Calculated properties

MnRu in R-3m (in the unit cell of NiMn) was studied in PBEsol (remark: without LO-TO splitting), where its top zone-centre optical mode equals 347 1/cm.
Within HSE06, Ag5Sn in R32 (remark: without LO-TO splitting) is found to have a top zone-centre optical mode of 153 1/cm.
Within MACE-MPA-0 (machine-learned potential), Ru3ZrC in Pm-3m (remark: without LO-TO splitting) is found to have a top zone-centre optical mode of 408 1/cm.
Within rVV10, SnZrSSe3 in P3m1 (remark: without LO-TO splitting) is found to have a top zone-centre optical mode of 297 1/cm.
Within vdW-DF2, TaNbCo3Ag in R3m (remark: without LO-TO splitting) is found to have a top zone-centre optical mode of 331 1/cm.
Within HSE06, Cu2Ba2STeSe in Cm (remark: without LO-TO splitting) is found to have a top zone-centre optical mode of 257 1/cm.
Within PET-OMat-S (machine-learned potential), Al3Ni2CoZr3 in P-62m (remark: without LO-TO splitting) is found to have a top zone-centre optical mode of 324 1/cm.
primitive-mixed CuAu copper zinc tin sulfide ((001) in-plane biaxial strain of -3.6%) was studied in PBEsol (remark: without LO-TO splitting), where its top zone-centre optical mode equals 339 1/cm. Measurements on unstrained Cu2ZnSnS4 (I-4) find a highest zone-centre phonon of 352 cm⁻¹ (single crystal, polarised Raman scattering).
Al4N3P in P3m1 (on the lattice of Ga4N3P) was studied in MACE-MPA-0 (machine-learned potential) (remark: without LO-TO splitting), where its top zone-centre optical mode equals 709 1/cm.
Within PBEsol, Pb3Zn3Se5Te in P3m1 (in the unit cell of Zn3Hg3Se5Te) (remark: without LO-TO splitting) is found to have a top zone-centre optical mode of 228 1/cm.
Within r2SCAN, Mn2V3TaTi4 in Amm2 (remark: without LO-TO splitting) is found to have a top zone-centre optical mode of 318 1/cm.
Within HSE06, rubidium hexafluorobromate(V) in R-3m (remark: without LO-TO splitting) is found to have a top zone-centre optical mode of 595 1/cm. Experiment gives RbBrF6 (R-3) a highest zone-centre phonon of 564 cm⁻¹ (powder, Raman spectroscopy at room temperature).
Within r2SCAN, CdCs2Te2 in Ibam (remark: without LO-TO splitting) is found to have a top zone-centre optical mode of 151 1/cm.
Within r2SCAN, Tl4HgCd3Cl4 in I-42m (biaxially strained by +2.4% in the (001) plane, cell otherwise fixed) (remark: without LO-TO splitting) is found to have a top zone-centre optical mode of 108 1/cm.
Within PBEsol, ordered Fe2Sb0.5As0.5 in Imma (remark: without LO-TO splitting) is found to have a top zone-centre optical mode of 294 1/cm.
Within r2SCAN+rVV10, Pt2Te2ClF3 in P1 (remark: without LO-TO splitting) is found to have a top zone-centre optical mode of 427 1/cm.